Calculated properties

crystal, symmetry, system, method, computed energy gap [eV], measured
dititanium carbide (Ti2C), P42/mnm, -, HSE06, 0.00, -
CdInAlSe4, I-4, -, HSE06, 2.37, -
In3Al2P4Sb, Imm2, on the lattice of In3Al2P4As, DSH+SOC, 1.28, -
YHTeSe, Pm, -, M08-SO, 3.71, -
Ca2SeTe, R3m, -, HSE06, 2.36, -
RuCu3, Cmmm, -, r2SCAN, 0.00, -
AlBAsSb, Pmm2, -, PBEsol+SOC, 0.00, -
La3Hg2, I4/mmm, -, HSEsol, 0.00, -
calcium trisulfide (CaS3), Aea2, -, GAM, 1.45, -
magnesium telluride (MgTe), P42/mnm, -, TASK, 4.66, "MgTe (zincblende, F-43m): band gap = 3.4 eV (direct, low temperature)"
RaNaSF, P4/nmm, -, HSE06, 3.95, -
CdIn2PbO6, R-3, -, M06, 2.05, -
BiSbTe2Cl2, Pm, -, vdW-DF3-opt2, 0.99, -
LiAgGa2S4, I-42m, "+2.4% biaxial strain in the (001) plane, other dimensions held", SCAN, 1.60, -
TiNH, F-43m, -, HSE06, 1.29, -
HfTaNbC3, P3m1, "+2.4% biaxial strain in the (11-20) plane, other dimensions held", TPSS, 0.00, -
MgZn2Se3, I-4m2, -, optPBE-vdW, 1.50, -
nickel germanide (NiGe), P213, -, rMGGAC, 0.00, -
MgHfPt4Zn2, P4/mmm, on the lattice of MgHfRh4Zn2, HISS, 0.00, -
Zn5S2Se3, Imm2, -1.2% uniaxial strain along [010], r2SCAN+D3(BJ)-ATM+SOC, 2.04, "ZnS0.4Se0.6 (alloy, F-43m): band gap = 2.83 eV (film, optical transmittance)"
PtPd3, Cmmm, -, HSE06, 0.00, -
HfIn3N4, Pm-3m, +0.8% biaxial strain in the (110) plane, SCAN+rVV10, 0.00, -
InAlP2, I-42d, -1.5% biaxial strain in the (001) plane, LAK, 2.49, "Al0.5In0.5P (alloy, F-43m): smallest direct gap = 2.61 eV (film, 6e+17 carriers per cm³, p-type cladding layer in laser structure, photoreflectance)"
Mn2CoGe, F-43m, +1.5% uniaxial strain along [001], LDA, 0.00, -